DFT results

At the hybrid DFT (HSE06) level, a (11-20) film of Pt7Ni2 (about 7 Å thick ({211} on the underlying cubic axes), with Ir for the outermost Pt) shows a near-Fermi-level density of states (DOS, window half-width ≈ 0.2 eV) of 0.472 states/eV per atom, a spin polarization ratio near the Fermi energy of 3.82 % and a highest spin magnetic moment among all atomic sites of 1.445 μ_B.

At the hybrid DFT (HSE06) level, a (0 1 0)-oriented surface of monoclinic PtSeTe (C2/m, monoclinic) (slab thickness = 6.0 Å) shows a near-Fermi-level density of states (DOS, window half-width ≈ 0.2 eV) of 0.470 states/eV per atom.

At the hybrid DFT (HSE06) level, a (11-20)-oriented surface of trigonal CoCu2Ni (P3m1, trigonal) (slab thickness = 3.7 Å) shows a near-Fermi-level density of states (DOS, window half-width ≈ 0.2 eV) of 0.197 states/eV per atom, a spin polarization ratio near the Fermi energy of -6.34 % and a highest spin magnetic moment among all atomic sites of 2.152 μ_B.

At the HSE03+SOC level, LaY4Al5 (P4/mmm) shows a near-Fermi-level density of states (DOS, window half-width ≈ 0.2 eV) of 0.317 states/eV per atom.

According to hybrid DFT (HSE06), a (1 0 0)-oriented surface of orthorhombic AlAu2Zn2 (Cmc21, orthorhombic) (slab thickness = 8.7 Å) (remark: doubtful) has a near-Fermi-level density of states (DOS, window half-width ≈ 0.2 eV) of 0.206 states/eV per atom.

According to hybrid DFT (HSE06), the (100) surface of La2Ni2Zn (Immm) (6.5 Å film) has a near-Fermi-level density of states (DOS, window half-width ≈ 0.2 eV) of 0.592 states/eV per atom.

According to HISS, a film with its surfaces parallel to the (110) planes of SbTh (with a thickness of about 11 Å) has a near-Fermi-level density of states (DOS, window half-width ≈ 0.2 eV) of 0.605 states/eV per atom.

At the HISS level, a (1 0 0)-oriented surface of tetragonal Ga5Mn2 (P4/mbm, tetragonal) (slab thickness = 4.3 Å) shows a near-Fermi-level density of states (DOS, window half-width ≈ 0.2 eV) of 0.314 states/eV per atom and a highest spin magnetic moment among all atomic sites of 4.258 μ_B.

At the DFT (PBEsol) level, hexagonal Hg3Yb (P63/mmc, hexagonal) (remark: doubtful: two programs disagree under PBEsol) shows a near-Fermi-level density of states (DOS, window half-width ≈ 0.2 eV) of 0.409 states/eV per atom.

According to hybrid DFT (HSE06), a (0 1 0)-oriented surface of orthorhombic MoPRh (Pnma, orthorhombic) (slab thickness = 7.8 Å) has a near-Fermi-level density of states (DOS, window half-width ≈ 0.2 eV) of 0.638 states/eV per atom.

According to DFT (r2SCAN), a (0 0 1)-oriented surface of triclinic Ag2Au8Cr (P-1, triclinic) (slab thickness = 7.6 Å) (remark: not the ground state) has a near-Fermi-level density of states (DOS, window half-width ≈ 0.2 eV) of 0.324 states/eV per atom, a spin polarization ratio near the Fermi energy of 5.25 % and a highest spin magnetic moment among all atomic sites of 3.917 μ_B.

At the r2SCAN+rVV10 level, a (10-10)-oriented surface of rhombohedral Rh4Sc2SnZn (R-3m, rhombohedral) (slab thickness = 5.1 Å) shows a near-Fermi-level density of states (DOS, window half-width ≈ 0.2 eV) of 0.542 states/eV per atom.

According to r2SCAN+SOC, the (100) surface of YTiIr2Al (I-4m2) (8.0 Å film) has a near-Fermi-level density of states (DOS, window half-width ≈ 0.2 eV) of 0.762 states/eV per atom.

At the DFT (LDA) level, a (1 0 0)-oriented surface of tetragonal SbSc4Te3 (I4/mmm, tetragonal) (slab thickness = 8.7 Å) shows a near-Fermi-level density of states (DOS, window half-width ≈ 0.2 eV) of 0.636 states/eV per atom.

At the r2SCAN-L level, tetragonal AgSe5Sn4 (I4/m, tetragonal) shows a near-Fermi-level density of states (DOS, window half-width ≈ 0.2 eV) of 0.324 states/eV per atom.

At the DFT (PBEsol) level, a (1 1 0)-oriented surface of tetragonal AgAu2Zn (P4/mmm, tetragonal) (slab thickness = 10.4 Å) (remark: doubtful) shows a near-Fermi-level density of states (DOS, window half-width ≈ 0.2 eV) of 0.236 states/eV per atom.

According to DFT (PBEsol), a (11-20)-oriented surface of rhombohedral LaSeSrTe (R3m, rhombohedral) (slab thickness = 11.0 Å) has a near-Fermi-level density of states (DOS, window half-width ≈ 0.2 eV) of 0.492 states/eV per atom.

According to DFT (r2SCAN), a (1 0 0)-oriented surface of monoclinic Se5SiY5 (C2/m, monoclinic) (slab thickness = 12.1 Å) has a near-Fermi-level density of states (DOS, window half-width ≈ 0.2 eV) of 0.284 states/eV per atom.

At the r2SCAN+SOC level, a (0 1 0)-oriented surface of monoclinic O4PtRu (P21/c, monoclinic) (slab thickness = 4.5 Å) shows a near-Fermi-level density of states (DOS, window half-width ≈ 0.2 eV) of 0.727 states/eV per atom.

At the DFT (r2SCAN) level, the (001) surface of Ir2Co5 (C2/m) (5.6 Å film) (remark: doubtful: two programs disagree under PBEsol) shows a near-Fermi-level density of states (DOS, window half-width ≈ 0.2 eV) of 0.832 states/eV per atom, a spin polarization ratio near the Fermi energy of -61.79 % and a highest spin magnetic moment among all atomic sites of 2.198 μ_B.

At the HSE12 level, the (11-20) surface of CoPt2Pd (R-3m) (8.1 Å film) shows a near-Fermi-level density of states (DOS, window half-width ≈ 0.2 eV) of 0.229 states/eV per atom, a spin polarization ratio near the Fermi energy of -17.19 % and a highest spin magnetic moment among all atomic sites of 2.545 μ_B.

At the hybrid DFT (HSE06) level, a (1 0 0)-oriented surface of tetragonal Ge3NbTa4 (I4/mcm, tetragonal) (slab thickness = 10.1 Å) shows a near-Fermi-level density of states (DOS, window half-width ≈ 0.2 eV) of 0.556 states/eV per atom.

According to rMS-RPBEl, a (1 1 0)-oriented surface of tetragonal Ag2ScY3 (P4/mmm, tetragonal) (slab thickness = 10.1 Å) has a near-Fermi-level density of states (DOS, window half-width ≈ 0.2 eV) of 1.077 states/eV per atom.

According to hybrid DFT (HSE06), a (1 0 1)-oriented surface of tetragonal BaIr2Sn2 (I4/mmm, tetragonal) (slab thickness = 12.5 Å) has a near-Fermi-level density of states (DOS, window half-width ≈ 0.2 eV) of 0.317 states/eV per atom.

According to PBEsol+D4, B1 NpS has a near-Fermi-level density of states (DOS, window half-width ≈ 0.2 eV) of 2.905 states/eV per atom, an average Fermi velocity of 1.161 10⁵ m/s, a spin polarization ratio near the Fermi energy of 78.48 % and a highest spin magnetic moment among all atomic sites of 3.174 μ_B. Measurements on it find an ordered moment of 0.7 μB (for Np).

At the DFT (PBEsol) level, tetragonal CuGa2Ru (P4/mmm, tetragonal) shows a near-Fermi-level density of states (DOS, window half-width ≈ 0.2 eV) of 0.308 states/eV per atom, an average Fermi velocity of 6.368 10⁵ m/s, a Voigt–Reuss–Hill shear modulus of 63.08 GPa, a VRH Young's modulus of 168.3 GPa, an elastic stiffness coefficient c11 of 229.3 GPa and an elastic stiffness coefficient c12 of 143.3 GPa.

At the HSEsol level, a (1 0 0)-oriented surface of tetragonal BFeSr (P4/nmm, tetragonal) (slab thickness = 9.2 Å) shows a near-Fermi-level density of states (DOS, window half-width ≈ 0.2 eV) of 0.337 states/eV per atom, a spin polarization ratio near the Fermi energy of 2.13 % and a highest spin magnetic moment among all atomic sites of 2.272 μ_B.

At the hybrid DFT (HSE06) level, a (1 1 0)-oriented surface of cubic CuMgPdZr (F-43m, cubic) (slab thickness = 9.1 Å) shows a near-Fermi-level density of states (DOS, window half-width ≈ 0.2 eV) of 0.603 states/eV per atom.

At the DFT (r2SCAN) level, a (0 1 0)-oriented surface of monoclinic BBa2Ge2Ir2 (C2/m, monoclinic) (slab thickness = 10.7 Å) shows a near-Fermi-level density of states (DOS, window half-width ≈ 0.2 eV) of 0.419 states/eV per atom.

According to WC, the (100) surface of NiAgCu2 (I4/mmm) (5.6 Å film) (remark: doubtful) has a near-Fermi-level density of states (DOS, window half-width ≈ 0.2 eV) of 0.606 states/eV per atom.

According to optPBE-vdW, a (110) film of HfAu2Zn (about 9 Å thick) has a near-Fermi-level density of states (DOS, window half-width ≈ 0.2 eV) of 0.589 states/eV per atom.

At the hybrid DFT (HSE06) level, CaCo2Si2 (I4/mmm) shows a near-Fermi-level density of states (DOS, window half-width ≈ 0.2 eV) of 0.237 states/eV per atom.